Computed values

At the DFT (r2SCAN) level, silver chromium diselenide (#194) shows a shear modulus of 15.8 GPa, a Young's modulus of 43.8 GPa, a Poisson ratio of 0.38, a density ρ of 5.78 g/cm³, a B of 56.8 GPa and a universal elastic anisotropy index of 17. When AgCrSe2 (R3m) is measured, the bulk modulus is 57.8 GPa (roughly, at room temperature, from ultrasonic speeds of sound). At the r2SCAN + SOC level, C₁₃H₁₃NO₃ (#4) shows an energy separation of the spin-split valence bands of 0.00 meV and a conduction-band spin splitting of 0.00 meV. According to r2SCAN+rVV10, Nb₂MnS₆ (#12) has a shear modulus of 29.3 GPa, a Young's modulus of 72.3 GPa, a Poisson ratio of 0.23, a density ρ of 4.11 g/cm³, a B of 32.9 GPa and a universal elastic anisotropy index of 4.6. At the r2SCAN+U level, WCoSmNaO₆ (#4) shows a me* of 8.40 m_0.